In the lab, SiC (3C (zinc blende), F-43m) shows a highest zone-centre phonon of 797.5 cm⁻¹ (292 K, FTIR reflectance).
Task: estimate the r2SCANh result for 27R-silicon carbide [R3m] (remark: without LO-TO splitting).
Answer: highest zone-center phonon frequency 978 cm⁻¹

Task: estimate the PBE0 result for monoclinic LuCdF₅ [C2/c] (remark: without LO-TO splitting).
Answer: highest zone-center phonon frequency 535 cm⁻¹

Q: What does r2SCAN give for monoclinic K₂Be₂Si₃O₉ [P2₁/c] (remark: without LO-TO splitting)?
A: The highest zone-center phonon frequency is 1167 cm⁻¹.

Task: estimate the PBEsol+U result for monoclinic Mn₂TiO₆ [C2/m] (remark: without LO-TO splitting).
Answer: highest zone-center phonon frequency 783 cm⁻¹

Q: What does r2SCAN give for monoclinic monocalcium aluminate [P2₁/m] (remark: without LO-TO splitting)?
A: The highest zone-center phonon frequency is 703 cm⁻¹.

Q: What does HSEsol give for monoclinic gallium vanadate [P2/c] (remark: without LO-TO splitting)?
A: The highest zone-center phonon frequency is 1057 cm⁻¹.

Task: estimate the r2SCAN result for monoclinic Sc₂Si₄O₁₁ [C2] (remark: without LO-TO splitting).
Answer: highest zone-center phonon frequency 1171 cm⁻¹

Task: estimate the r2SCAN0 result for tetragonal PrLuTeO₆ [I4] (remark: without LO-TO splitting).
Answer: highest zone-center phonon frequency 791 cm⁻¹